Computed values

With TASK, we obtain for Ga3AlP2Sb2 in Amm2, No. 38 (in the unit cell of Ga3AlP2As2) a calculated direct band gap of 1.123 eV. Calculations on CaAgSbO4 in I-4, No. 82 (in the unit cell of CaAgAsO4) with PBEsol yield a calculated direct band gap of 0.920 eV. With evGW@r²SCAN, we obtain for ordered In0.2Ga0.8N in I-4m2, No. 119 a calculated direct band gap of 2.332 eV. As measured, In0.2Ga0.8N (alloy, P63mc) has a band gap of 2.66 eV (film, 45 nm, band-edge photoluminescence peak). Calculations on LiScS2 in P-3m1 with rev-vdW-DF2 yield a calculated direct band gap of 2.263 eV. Calculations on CsTiO6Cl in P312, No. 149 (+2.4% equibiaxial strain in (0001)) with LDA yield a calculated direct band gap of 1.019 eV. With DD-r²SCANH, we obtain for K2Na2SiO4 in C2/m, No. 12 a calculated direct band gap of 3.135 eV. With PBEsol, we obtain for Ti2ZrNi4Sb4 in I-42m, No. 121 (+3% [100]/[001] shear strain) a calculated direct band gap of 0.999 eV. Calculations on ordered GaAs0.5Sb0.5 in P-4m2, No. 115 ((001) in-plane biaxial strain of +2.25%, no out-of-plane cell relaxation) with B1WC yield a calculated direct band gap of 0.409 eV. In experiments on unstrained GaAs0.5Sb0.5 (alloy, F-43m), the band gap is 0.81 eV. With r2SCAN, we obtain for ScAgSe2 in P3m1 a calculated direct band gap of 1.811 eV. Calculations on Rb4Au4Se2TeS in Imm2 with HSE06 yield a calculated direct band gap of 2.946 eV. Calculations on RbIn2TlSe4 in P-6m2 (-1% biaxial strain in the (10-10) plane) with PBEsol yield a calculated direct band gap of 0.934 eV. Calculations on AgGaP2Se5S in P1, No. 1 with GW (G0W0 from PBEsol) yield a calculated direct band gap of 1.669 eV.